MgTe (space group Fm$\bar{3}$m), (001) facet, 17.9 Å film
functional: PET-OMat-S (machine-learned potential)
E$_{surf}$: 0.24 J/m²

TiO$_{2}$ (space group P6$_{2}$22), (10$\bar{1}$1) facet, 7.8 Å film
functional: PW91
ionization potential: 7.94 eV
experimental value: TiO2 (anatase, I41/amd): ionisation energy = 7.3 eV (valence band maximum relative to vacuum)

Ruddlesden-Popper ZrBa$_{2}$O$_{4}$ (space group I4/mmm), (001) facet, 6.7 Å film
functional: PBEsol
mean nearest-neighbour (NN) spacing: 2.308 Å
slab thickness between the outermost nuclei: 4.164 Å
minimum nearest-neighbour distance: 2.082 Å

MoNbS$_{4}$ (space group Cm), isolated sheet, 3 layers
functional: r2SCAN+rVV10
computed VBM–CBM gap: 0.00 eV

Zn$_{2}$SSe (space group P3m1), (11$\bar{2}$0) facet, 5.9 Å film
functional: PBE
E$_{surf}$: 0.35 J/m²

cubic GaP, (110) facet, 11.7 Å film
functional: MS2
ionization potential: 5.60 eV
experimental value: ionisation energy = 6.01 eV ((110) face)

TiCu2 (space group Cmcm), (001) surface, 6.5 Å film
functional: LDA
mean density of states in a window of roughly ±0.2 eV centred on E$_{F}$: 0.892 states/eV per atom

Sn2GeSiO8 (space group Cmmm), neutral O vacancy (next to 1 Ge, 1 Si and 1 Sn), 24-atom cell, from the pure elements
functional: AM05
remark: doubtful: it includes the strain energy of another functional's geometry
defect formation enthalpy ΔH$_{f}$: 3.36 eV